Calculations on Pt3In (I4/mmm) with MACE-MPA-0 (machine-learned potential) yield an atomic volume of 17 Å³ per atom. Experiment gives Pt3In (Pm-3m) a volume of 15.86 Å³/atom (diffraction).
Calculations on Hg4Se2STe (Pm) with r2SCAN+D4 (remark: doubtful: it includes the strain energy of another functional's geometry) yield a formation enthalpy of -0.2 eV/atom.
Calculations on Sc2Se3 (C2/c) with GGA-PBEsol (remark: without LO-TO splitting) yield a top zone-centre optical mode of 304 cm-1.
Calculations on BaCaAuP (F-43m) with SevenNet-l3i5 (machine-learned potential) yield a formation enthalpy of -0.9 eV/atom.
With HSEsol, we obtain for CaO2 (Cmcm) ((001) biaxial strain, ε_∥ = +3%, ε_⊥ = 0) a calculated direct band gap of 4.779 eV.
Calculations on Sc4AuZn3 (P4/mmm) with PET-MAD-S 1.6 (machine-learned potential) yield an atomic volume of 19 Å³ per atom.
With r²SCAN, we obtain for TaWCu2 (Pm) (remark: without LO-TO splitting) a top zone-centre optical mode of 258 cm-1.
With r²SCAN, we obtain for MgHg2Zn3Te6 (P3m1) (-3.6% uniaxial strain along [0001]) a lowest optical-branch frequency at the BZ center (negative for an imaginary mode) of 15.17 cm-1.
Calculations on CoPt3 (C2/m) ((001) in-plane biaxial strain of +2.4%) with r²SCAN yield an electronic density of states near the Fermi level (within about 0.2 eV) of 0.909 states/eV per atom, an average electron speed at the Fermi level of 3.801 10⁵ m/s, a spin polarisation near the Fermi level of -39.64 %, a largest local spin magnetic moment μ_spin of 2.266 μB, an E_strained − E_unstrained of 15.82 meV/atom and a mean in-plane stress σ_∥ (positive = tensile) of 7.160 GPa. As measured, unstrained CoPt3 (Cu3Au type, Pm-3m) has an ordered moment of 1.64 μB (for Co, atomically ordered).
Calculations on Ti2IrNi3 (R-3m) with PET-OMat-S (machine-learned potential) yield a bulk modulus B of 206 GPa.
With r²SCAN, we obtain for MgTa2Zr (P4mm) an electronic density of states near the Fermi level (within about 0.2 eV) of 0.928 states/eV per atom, a directionally averaged bare plasma frequency of 4.573 eV, a Drude plasma frequency for light polarized in the basal plane of 5.250 eV, a bulk resistivity × MFP, directional mean of 10.29 10⁻¹⁶ Ω m², a ρ_0λ within the basal plane of 7.814 10⁻¹⁶ Ω m² and a ρλ along the c-axis of 28.09 10⁻¹⁶ Ω m².
With GGA-PBEsol, we obtain for Li3H2F (P-3m1) a lowest optical-branch frequency at the BZ center (negative for an imaginary mode) of 203.2 cm-1, an average high-frequency dielectric constant of 3.307, an orientationally averaged refractive index in the long-wavelength limit of 1.818 and a birefringence Δn (n_e − n_o) of -0.106.
Calculations on V2Te (I4/mmm) with MS2 yield a calculated bandgap of 0.0 eV.
Calculations on HfCo2Au (P4/mmm) with rSCAN yield an electronic density of states near the Fermi level (within about 0.4 eV) of 0.413 states/eV per atom, a spin polarisation near the Fermi level of -55.00 % and a largest local spin magnetic moment μ_spin of 0.777 μB.
With GGA-PBEsol, we obtain for HfPt2Ag (P4/mmm) a bulk modulus B of 201 GPa.
Calculations on SnSi2Ge2 (Cm) with SCAN (remark: doubtful: it includes the strain energy of another functional's geometry) yield a SnSi4–SnGe4 mixing energy (C2/m endmembers as reference) of 21.48 meV/atom.
With GGA-PBEsol, we obtain for NbWO4 (P-42_1m) an electronic density of states near the Fermi level (within about 0.4 eV) of 0.384 states/eV per atom, a Voigt–Reuss–Hill shear modulus of 119.4 GPa, a Hill Young's modulus E_H of 312.1 GPa, an elastic stiffness coefficient c11 of 387.5 GPa, an elastic stiffness coefficient c12 of 288.1 GPa and an elastic stiffness coefficient c13 of 173.3 GPa.
Calculations on NaAgTl2S2Se2 (C2) with PET-OMAD-S (machine-learned potential) yield an atomic volume of 28 Å³ per atom.
With SevenNet-0 (machine-learned potential), we obtain for TaRh2B4 (Immm) (ε_[001] = +0.75%, uniaxial) (remark: doubtful: it relaxed to a cell whose proportions differ from the given one's by over 8%) an atomic volume of 10 Å³ per atom.
Calculations on GaB2P3 (P3m1) with WC yield a bulk modulus B of 122 GPa.
With GGA-PBEsol, we obtain for NaHSe (Cc) an average high-frequency dielectric constant of 2.983 and an orientationally averaged refractive index in the long-wavelength limit of 1.727.
With SG4, we obtain for ZnSiAs2 (R3m) ((11-20) in-plane biaxial strain of -1%) an atomic volume of 21 Å³ per atom.
With rVV10, we obtain for MgSnZn2O4 (Pmm2) (remark: doubtful) a directionally averaged hole effective mass (harmonic mean) of 0.841 m₀.
With r²SCAN, we obtain for VRuPt2 (P4/mmm) (remark: doubtful) a magnetic moment per atom of 0.1 μB/atom.